optB88-vdW predicts that Ni5Al6 (Immm, #71) has a density of states within about 0.4 eV of the Fermi level of 0.397 states/eV per atom.
N12 gives LuIn2BiTe4 (P2/m, #10) a calculated band gap of 0.0 eV.
PET-OMat-S (machine-learned potential) predicts that LiB3S5 (P1) has a lowest optical phonon at the zone centre (negative if imaginary) of 102.7 cm⁻¹.
WC predicts that Ru2CoSn (F-43m) has a magnetic moment of 0.8 μB per atom.
PBEsol gives FePt6Zn (P4/mmm) a density of 18.60 g/cm³, a mean distance to the nearest neighbour of 2.716 Å, a lattice constant a of 3.867 Å, a lattice constant c of 7.712 Å and a mean distance from the Pt site to its 12 nearest neighbours of 2.732 Å.
TPSS gives FeSi-type chromium monosilicide (ε_biax = -1.5% in the (110) plane) a calculated band gap of 0.0 eV. In the lab, unstrained CrSi (P213) shows a band gap of 0 eV (metallic, no gap).
PBEsol+D3 gives C5H5NO3S (P21/c, #14) (pressurized to 6 GPa) a calculated smallest direct gap of 2.661 eV.
LDA predicts that Cr2FeGaN (P4/mmm, #123) has an orbital moment of the most magnetic element of 0.062 μB, a Poisson's ratio (Hill average) of 0.285, a longitudinal speed of sound in a polycrystal of 7.641 km/s, a transverse speed of sound in a polycrystal of 4.189 km/s and an elastic Debye temperature of 639.7 K.
PET-OMat-S (machine-learned potential) predicts that Lu3NiGa2Ge3 (P-62m) has a bulk modulus of 76 GPa.
HSE06@PBE predicts that HZO (HfZrO4) (Cmmm, #65) has a calculated band gap of 5.6 eV.
PBEsol predicts that Y2Pd3ZnSi4 (P-4m2, #115) has a lowest optical phonon at the zone centre (negative if imaginary) of 78.28 cm⁻¹.
DD-PBE0 gives Al4As3Sb (P-4m2, #115) a median energy of the optical transitions of 4.689 eV.
HISS predicts that Sr2CdPBi (P21/m, #11) has a volume of 33 Å³ per atom.
r2SCAN predicts that Nb2TaMo (Fm-3m, #225) has a volume of 17 Å³ per atom.
MACE-MPA-0 (machine-learned potential) gives La4O3 (I4/mmm) a formation energy of -2.6 eV per atom.
SevenNet-0 (machine-learned potential) gives Pb3CdSe2Te2 (R-3m, #166) a shear modulus (Hill average) of 15.32 GPa, a Young's modulus (Hill average) of 41.03 GPa, an elastic constant C11 of 54.08 GPa, an elastic constant C12 of 34.57 GPa, an elastic constant C13 of 35.54 GPa and an elastic constant C33 of 65.84 GPa.
rVV10 gives Ga7AlS8 (P3m1) (-1% biaxial strain in the (0001) plane) a volume of 22 Å³ per atom.
r2SCAN predicts that Ni3GeSe4 (Fmm2) has a density of states within about 0.4 eV of the Fermi level of 0.768 states/eV per atom.
r2SCAN predicts that inverse spinel magnesium ferrite (Imma, #74) has a volume of 10 Å³ per atom. In experiments on MgFe2O4 (P4122), the volume is 9.98 Å³/atom (diffraction).
LDA gives Ba2Pd2SeS3 (C2) (remark: doubtful: it includes the strain energy of another functional's geometry) a formation energy of -1.3 eV per atom.
evGW@r2SCAN predicts that W3S2Se2Te2 (P3m1, #156) (pressurized to 0.5 GPa) has a calculated band gap of 1.1 eV.
optB88-vdW predicts that LaAuAl (P-6m2, #187) has a volume of 25 Å³ per atom.
MACE-MPA-0 (machine-learned potential) gives Co3Pd2 (P4/mmm, #123) a lowest optical phonon at the zone centre (negative if imaginary) of 58.68 cm⁻¹.
PBEsol predicts that Fe4Ag3Pt2 (Imm2, #44) (same cell size and shape as Fe4Ni3Pt2) has a density of states within about 0.2 eV of the Fermi level of 0.778 states/eV per atom, a spin polarisation near the Fermi level of -25.10 % and a largest spin moment on one atom of 2.384 μB.